- BiNiO<sub>3</sub> (R3c), FM spin arrangement: DFT (PBE) (remark: doubtful) magnetic moment 0.10 μB per atom
- MnCoS<sub>2</sub> (R-3m): DFT (PBEsol) magnetic moment 1.10 μB per atom
- VNbO<sub>4</sub> (Cmmm), +3% biaxial strain parallel to (001): DFT (r2SCAN) magnetic moment 0.33 μB per atom
- ZrCrN<sub>2</sub> (P4/mmm), same cell size and shape as ZrTiN<sub>2</sub>: DFT (PBE) magnetic moment 0.72 μB per atom
- GdTaO4 (P2/c), +1% biaxial strain in the (001) plane: DFT (PBEsol) magnetic moment 1.17 μB per atom [measured: unstrained GdTaO4 (C2/c): saturation moment per atom = 1.147 μB (powder, saturating magnetisation at 2 K and 9 T)]
- RuNbO<sub>4</sub> (I-4m2): DFT (PBE) (remark: doubtful) magnetic moment 0.06 μB per atom
- FePd (R-3m), (0001)-layered antiferromagnetic order: DFT (r2SCAN) magnetic moment 0.00 μB per atom [measured: FePd (alloy, Fm-3m): saturation moment per atom = 1.685 μB (magnetic induction)]
- TaVO<sub>4</sub> (Cmmm), same cell size and shape as TaNbO<sub>4</sub>: DFT (r2SCAN) magnetic moment 0.33 μB per atom
- Fe<sub>2</sub>PCl, 2D slab, -0.5% uniaxial strain along the shortest lattice vector: DFT (PBE) magnetic moment 1.29 μB per atom
- YTiSO6 (P312), fixed LaTiSO6 cell: DFT (PBE) magnetic moment 0.06 μB per atom
- HgMnTe2 (P-3m1): DFT-LDA (remark: doubtful: it relaxed to a cell whose proportions differ from the given one's by over 8%) magnetic moment 0.75 μB per atom
- PtNi (R-3m): DFT (PBEsol) magnetic moment 0.49 μB per atom [measured: Ni0.5Pt0.5 (alloy, Fm-3m): saturation moment per atom = 0.22 μB (average moment per atom)]
- KMoAl2F6 (Fm-3m): HSE06@PBE magnetic moment 0.30 μB per atom
- Li<sub>2</sub>MgMn<sub>3</sub>O<sub>8</sub> (R-3m), -2.4% axial strain in the [0001] direction: DFT (PBEsol) magnetic moment 0.64 μB per atom [measured: Li2MgMn3O8 (P4332): net moment = 0.643 μB/atom (roughly, at 1.8 K, by magnetisation measurements, on a polycrystal)]
- Fe3Co2O5 (R-3m), -0.5% uniaxial strain along [0001]: DFT (PBEsol) (remark: doubtful) magnetic moment 1.79 μB per atom
- Co (I-43m): DFT (r2SCAN) magnetic moment 1.82 μB per atom [measured: Co (close-packed): saturation moment per atom = 1.7 μB]